Calculated properties

formula, symmetry, functional, remark, result, measured
cubic AgLi3Te2, "Ia-3, no. 206", HSE06 hybrid DFT, -, calculated electronic band gap 2.64 eV, -
orthorhombic Br2CsIn (0 1 0), "Cmcm, no. 63", r2SCAN+rVV10, -, ionization potential (IP) 3.53 eV, -
H|Ge1Si1|Br at +2.5% strain with 5×10¹² electrons per cm², -, "VASP (PBE, rigid bands)", -, electric-field-induced change in Eg -3 meV, -
Si doped with 3×10¹⁴ cm⁻³ As under −0.55% strain, -, VASP (PBEsol), -, E_bind 37.2 meV; r_rms 3.05 nm; temperature of free-carrier freeze-out 53.9 K, -
monoclinic Na2O5Si2, "P2_1/c, no. 14", r2SCAN meta-GGA, -, net magnetic moment μ 0.00 μ_B/atom, -
rhombohedral AlCLuO, "R-3m, no. 166", HSE06 hybrid DFT, -, calculated electronic band gap 1.29 eV, -
NaCl-type PSc, -, r2SCAN meta-GGA, -, ΔHf -1.69 eV per atom, "formation enthalpy -343 kJ/mol (298 K, Knudsen effusion at 1767-2209 K)"
tetragonal Br2Cl4K2Zr, "P4/mnc, no. 128", DD-r2SCANH with spin-orbit coupling, -, calculated electronic band gap 5.86 eV, -
⅔ CN + ⅓ CCH on the C face of 3C-SiC(111) at −1% strain, -, DFT (PBEsol), counted from the hydrogen-terminated face, surface stress change -2.76 N/m, -
KCuTe, P63/mmc, r2SCAN+rVV10, -, ΔHf -0.69 eV per atom, -
GaAs grown at 700 °C (anion share 0.45) with Mg at a doping level of 10^17.55 cm⁻³, -, VASP (PBEsol with hybrid band edges), -, log10 hole carrier concentration (cm-3) 17.51; acceptor ionization energy 0.0203 eV; log10(compensating charge concentration [cm^-3]) 13.16; dopant supersaturation -0.285 eV, -
stibioclaudetite (AsO3Sb), -, rev-vdW-DF2, -, V/N 16.2 A^3/atom, volume 16.22 Å³/atom (diffraction)
"Al2O3: α-Al2O3 with 1 O and 4 H added, in charge state +2, structure 6249ec", -, our DFT code (PBEsol), -, energy difference ΔE with respect to the starting configuration -0.45 eV, -
Cu2O grown at 1100 °C (anion share 0.4) with Na at a doping level of 10^18 cm⁻³, -, VASP (PBEsol), -, acceptor ionization energy 0.145 eV, -
trigonal BrH3Sr2, "P-3m1, no. 164", "derived from our DFT code (HSE06), and from the study of doping limits (r2SCAN, against HSE06's band edges)", -, energy difference between the n-type and p-type doping limits 1.39 eV, -
monoclinic FORh (1 0 0), "P2_1/c, no. 14", r2SCAN meta-GGA, -, E_surf 0.86 J/m^2, -
"Si: the Si(001) surface with 1 Ge, 4 O and 1 H added, and 1 Si removed, structure d5b869", -, our DFT code (PBEsol), -, energy difference ΔE with respect to the starting configuration -0.45 eV, -
rock salt AmO, -, r2SCAN meta-GGA, the magnetic order is undecided, net magnetic moment μ 0.00 μ_B/atom, -
GaAs grown at 550 °C (anion share 0.42) with Zn at a doping level of 10^19.7 cm⁻³, -, VASP (PBEsol with hybrid band edges), "in holes, at the solubility limit", log10 doping limit (cm⁻³) 19.15, -
monoclinic O4PtSn, "P2_1/c, no. 14", HSE06 hybrid DFT, -, calculated min. direct gap 2.77 eV, -
Br/Si3/CN slab with +2% strain and electron doping of 25×10¹² cm⁻², -, r2SCAN meta-GGA, -, electric-field-induced change in Eg 15 meV, -
tetragonal SeSiZr, "P4/nmm, no. 129", DFT-LDA, -, calculated electronic band gap 0.00 eV, -
ZnPtV2O8, C2/m, r2SCAN meta-GGA, -, net magnetic moment μ 0.00 μ_B/atom, -
Al39Ga9N48:S at a strain of −2%, -, HSE (32% exact exchange) with Kumagai-Oba charge correction, -, depth of the (+/−) level 0.309 eV; effective Hubbard U of the defect 0.218 eV, -